Simulation summary

Compound  Symmetry  Case  Theory  Remark  Result  measured
CaCu5-type SrCu5  -  -  DFT (PBEsol)  -  cell parameter a 5.182 angstrom; lattice parameter c 3.952 angstrom; ρ_calc 7.324 g/cc; average nearest-neighbour interatomic distance 2.564 angstrom; avg. distance from Cu to its 6 NNs 2.501 angstrom  a = 5.261, c = 4.058 Å (diffraction)
NaIn2(10-11) slab  P6/mmm, No. 191  slab thickness = 13.8 Å  PBE+D3  doubtful: it includes the strain energy of another functional's geometry  surface energy 0.54 J m⁻²  -
GaAlAs2  P3m1, No. 156  neutral Al antisite on the As site (Al_As) (site 5 of 6), 36-site supercell  DFT (PBEsol)  -  average outward displacement of the defect's nearest neighbors 0.048 angstrom; maximum change in position of a host atom 0.162 angstrom  -
GeSiO4  Pmmm, No. 47  -  DFT (PBEsol)  -  enthalpy of formation -2.27 eV atom⁻¹  -
Al5P2As3(100) slab  I-4m2, No. 119  slab thickness = 7.9 Å  r2SCAN+D4  -  calculated lowest direct bandgap 2.001 eV  -
MoReS2Te2  Imm2, No. 44  neutral vacant Te site (Va_Te) (next to 1 Mo and 2 Re), 24-site supercell  LAK  -  density of electronic states g(E) within roughly 0.4 eV on either side of the Fermi level 0.350 states/eV per atom  -
skippenite (Bi2Se2Te)  -  two-dimensional structure, 2 monolayers  DFT-LDA  -  calculated lowest direct bandgap 0.616 eV  bulk Bi2Se2Te (alloy, R-3m): band gap 0.25 eV (ARPES at 10-80 K)
WZ AlAs  -  Al-site Ge (Ge_Al), 1 of 24 replaced  DFT (PBE)  doubtful: it includes the strain energy of another functional's geometry  substitution energy E_sub 1.68 eV  -
cubic BaF2  Fm-3m  (111) surface, 7.2 Å film  DFT (PBEsol)  -  ionisation energy 7.24 eV  -
1T-VS2  P-3m1  P substituting for S, 1 in 18  vdW-DF-cx  -  density of electronic states g(E) within roughly 0.4 eV on either side of the Fermi level 0.625 states/eV per atom  -
Ti4Al2CN  P-3m1  (11-20) surface, 7.6 Å film  r2SCAN meta-GGA  -  density of electronic states g(E) within roughly 0.2 eV on either side of the Fermi level 0.671 states/eV per atom  -
ZrPtGe2(010) slab  Pmn21, No. 31  slab thickness = 6.2 Å  r2SCAN+SOC  doubtful: it includes the strain energy of another functional's geometry  surface energy 1.17 J m⁻²  -
rock-salt SnSe(001) slab  -  slab thickness = 9.0 Å  DFT (PBEsol)  -  EA 3.88 eV  SnSe (orthorhombic (GeS-type, Pnma)): electron affinity 4.03 eV ((100) face, photoemission plus optical absorption)
FeCoSeTe  Pmm2, No. 25  two-dimensional structure, thickness 1 layer  rev-vdW-DF2  -  density of electronic states g(E) within roughly 0.2 eV on either side of the Fermi level 0.521 states/eV per atom  -
SiGe2C  P-4m2, No. 115  -  DFT (PBEsol)  -  volume per atom 16.4 Å^3/atom  -
ZnGeN2  P3m1, No. 156  Zn-site Al (Al_Zn), Al doping level: 25%  DFT (PBEsol)  -  calculated energy separation between the highest filled and lowest empty states 0.000 eV  -
AlB3N2P2  Cm, No. 8  -  PBE+D3(BJ)  -  cell parameter a 12.43 angstrom; cell length b 3.049 angstrom; lattice parameter c 5.231 angstrom  -
4H diamond (C)  -  (0001) surface, 12.4 Å thick hydrogen-passivated film  non-SCC DFTB+LJ (tight binding)  -  calculated lowest direct bandgap 7.984 eV  bulk C (diamond, Fd-3m): smallest direct gap 7.3 eV (298 K)
L10 FePd  P4/mmm  (110) surface, 9.4 Å film  DFT (PBE)  -  calculated band-gap energy 0.00 eV  -
ZrTiCoSi2  I-4m2, No. 119  -  r2SCAN meta-GGA  -  density of electronic states g(E) within roughly 0.2 eV on either side of the Fermi level 0.568 states/eV per atom; spin polarization near the Fermi level 52.34 %; largest atomic spin magnetic moment 1.240 μB  -
BiSbI6  R3  sheet, 3 layers  HSE06@PBE  -  ionisation energy 6.50 eV  -
MgZn3Cl8  P1, No. 1  -  r2SCAN meta-GGA  -  ρ_calc 2.688 g/cc; average nearest-neighbour interatomic distance 2.278 angstrom; cell parameter a 6.163 angstrom; cell length b 6.466 angstrom; lattice parameter c 7.814 angstrom; avg. distance from Zn to its 4 NNs 2.275 angstrom  -
WC-type TaN(11-20) slab  -  slab thickness = 8.8 Å  DFT (PBEsol)  -  average nearest-neighbour interatomic distance 2.145 angstrom; extent of the slab's atomic coordinates along the surface normal 7.141 angstrom; shortest interatomic distance 2.049 angstrom  -
GeSSe  P3m1  neutral Se vacancy (site 1 of 2), 24-atom cell  rev-vdW-DF2  -  density of electronic states g(E) within roughly 0.4 eV on either side of the Fermi level 0.250 states/eV per atom  -
In3PSb2  P3m1  -  SevenNet-l3i5 (machine-learned potential)  -  elastic modulus C44 14.27 GPa; polycrystalline Poisson's ratio ν (Hill average) 0.329; H_V (empirical estimate) 2.438 GPa  -
KRbAu2(110) slab  Fm-3m, No. 225  slab thickness = 14.5 Å  PBE+D3  -  EA 2.65 eV  -
LiFeAs  -  film, in (100) orientation,, around 8 Å in thickness  DFT (PBE)  -  magnetic moment 0.55 Bohr magnetons per atom  -
SiO2  Pna21  (010) surface, 14.1 Å film  Vashishta (force field)  -  surface energy 0.30 J m⁻²  SiO2 (phase not stated): mean surface energy 0.287 J/m² (surface free energy in vacuo)
Cs4PCl  Pmc21, No. 26  neutral Cl antisite on the P site (Cl_P), 24-site supercell  DFT (PBE)  doubtful: the moment doesn't fit the electron count, so bands are partly filled on this k-mesh  total spin moment per cell 1.234 μB; largest atomic spin magnetic moment 0.021 μB  -
chalcopyrite MgSiP2  I-42d, No. 122  -  PBEsol+D3  -  calculated maximum gap around the Fermi energy 1.157 eV; calculated energy separation between the highest filled and lowest empty states 1.157 eV  band gap 2.03 eV (chalcopyrite, 298 K, pseudodirect, E perpendicular to c, photoconductivity)
Hg2ZnTe3(100) slab  Imm2, No. 44  slab thickness = 9.1 Å  revPBE+D3(BJ)  -  calculated lowest direct bandgap 0.939 eV  -
HfSeS  P3m1, No. 156  two-dimensional structure, 3 monolayers  LAK  doubtful  EA 4.89 eV  -